Computed values

In the lab, LiNbO3 (R-3c) shows a = 5.138, c = 13.499 Å (diffraction). In the lab, LiNbO3 (trigonal, R3c) shows a density of 4.64 g/cm³ (X-ray density). When paraelectric lithium niobate is calculated with PBEsol, the mass per unit volume is 4.642 g cm⁻³, the average nearest-neighbor distance is 1.972 angstrom, the cell length a is 5.184 angstrom, the c-axis length is 13.64 angstrom and the average bond length from Nb to its 6 closest atoms is 1.979 angstrom.
We ran r²SCAN on Hf2Zr2TaNbN6 (Amm2, no. 38) and found that its mass per unit volume is 10.82 g cm⁻³, its average nearest-neighbor distance is 2.208 angstrom, its cell length a is 4.499 angstrom, its unit-cell edge length b is 4.499 angstrom, its c-axis length is 13.61 angstrom and its average bond length from Nb to its 6 closest atoms is 2.278 angstrom.
We ran rev-vdW-DF2 on W3Te5S (Cm, no. 8) and found that its mass per unit volume is 9.191 g cm⁻³, its average nearest-neighbor distance is 2.595 angstrom, its cell length a is 6.022 angstrom, its unit-cell edge length b is 10.42 angstrom, its c-axis length is 7.294 angstrom and its angle between the a and c axes of the conventional cell is 105.4 degrees.
When NaLi3ScNbN4 (Pm, no. 6) is calculated with PBEsol, the mass per unit volume is 3.555 g cm⁻³, the average nearest-neighbor distance is 2.053 angstrom, the cell length a is 5.502 angstrom, the unit-cell edge length b is 3.177 angstrom, the c-axis length is 6.353 angstrom and the angle between the a and c axes of the conventional cell is 90.11 degrees.
We ran PBEsol on Ca2CdC3N6 (C2/m) and found that its mass per unit volume is 3.122 g cm⁻³, its average nearest-neighbor distance is 1.529 angstrom, its cell length a is 6.252 angstrom, its unit-cell edge length b is 10.80 angstrom, its c-axis length is 5.343 angstrom and its angle between the a and c axes of the conventional cell is 112.8 degrees.
When LaSn3 (Pm-3m) is measured, a = 4.774 Å (quoted from Gambino et al.). When L12 lanthanum tristannide (Pm-3m, no. 221) is calculated with PBE, the mass per unit volume is 7.341 g cm⁻³, the average nearest-neighbor distance is 3.408 angstrom, the cell length a is 4.820 angstrom and the average bond length from Sn to its 12 closest atoms is 3.408 angstrom.
We ran PBEsol on KRbCu2Cl3Br3 (Cm) and found that its mass per unit volume is 3.869 g cm⁻³, its average nearest-neighbor distance is 2.539 angstrom, its cell length a is 12.06 angstrom, its unit-cell edge length b is 6.834 angstrom, its c-axis length is 6.232 angstrom and its angle between the a and c axes of the conventional cell is 92.86 degrees.
We ran PBE on CuAuIn2 (Cmmm) and found that its mass per unit volume is 9.432 g cm⁻³, its average nearest-neighbor distance is 2.802 angstrom, its cell length a is 5.706 angstrom, its unit-cell edge length b is 9.613 angstrom, its c-axis length is 9.439 angstrom and its average bond length from Cu to its 10 closest atoms is 2.829 angstrom.
When Ta2NbN5 (Cmc2_1, no. 36) is calculated with PBEsol, the mass per unit volume is 8.597 g cm⁻³, the average nearest-neighbor distance is 1.989 angstrom, the cell length a is 3.876 angstrom, the unit-cell edge length b is 10.22 angstrom, the c-axis length is 10.24 angstrom and the average bond length from Ta to its 6 closest atoms is 2.077 angstrom.
When ScGa3O6 (R3, no. 146) is calculated with PBEsol, the mass per unit volume is 5.701 g cm⁻³, the average nearest-neighbor distance is 1.946 angstrom, the cell length a is 5.084 angstrom, the c-axis length is 13.67 angstrom, the average bond length from Sc to its 6 closest atoms is 2.108 angstrom and the average bond length from Ga to its 6 closest atoms is 2.015 angstrom.
When MgZnSi2N4 (Pc) is calculated with PBEsol, the mass per unit volume is 4.010 g cm⁻³, the average nearest-neighbor distance is 1.820 angstrom, the cell length a is 5.013 angstrom, the unit-cell edge length b is 5.254 angstrom, the c-axis length is 8.082 angstrom and the angle between the a and c axes of the conventional cell is 128.2 degrees.
We ran PBE on Ba2NbRuO6 (Fm-3m, no. 225) and found that its mass per unit volume is 6.939 g cm⁻³, its average nearest-neighbor distance is 2.191 angstrom, its cell length a is 8.145 angstrom, its average bond length from Nb to its 6 closest atoms is 2.012 angstrom and its average bond length from Ru to its 6 closest atoms is 2.060 angstrom.
When Ga2Al4P3Sb3 (Pm, no. 6) is calculated with PBEsol, the mass per unit volume is 4.005 g cm⁻³, the average nearest-neighbor distance is 2.454 angstrom, the cell length a is 7.086 angstrom, the unit-cell edge length b is 4.097 angstrom, the c-axis length is 10.08 angstrom and the angle between the a and c axes of the conventional cell is 90.04 degrees.
We ran PBEsol on CdHgZn2Se4 (Pm, no. 6) and found that its mass per unit volume is 6.234 g cm⁻³, its average nearest-neighbor distance is 2.490 angstrom, its cell length a is 7.159 angstrom, its unit-cell edge length b is 4.142 angstrom, its c-axis length is 7.228 angstrom and its angle between the a and c axes of the conventional cell is 109.2 degrees.
We ran r²SCAN on InGaAl10As12 (Amm2, no. 38) and found that its mass per unit volume is 4.022 g cm⁻³, its average nearest-neighbor distance is 2.460 angstrom, its cell length a is 12.12 angstrom, its unit-cell edge length b is 8.084 angstrom, its c-axis length is 11.40 angstrom and its average bond length from Ga to its 4 closest atoms is 2.463 angstrom.
We ran PBE on Mg6SSe2Te3 (Cm) and found that its mass per unit volume is 3.346 g cm⁻³, its average nearest-neighbor distance is 2.615 angstrom, its cell length a is 16.14 angstrom, its unit-cell edge length b is 4.392 angstrom, its c-axis length is 10.43 angstrom and its angle between the a and c axes of the conventional cell is 105.2 degrees.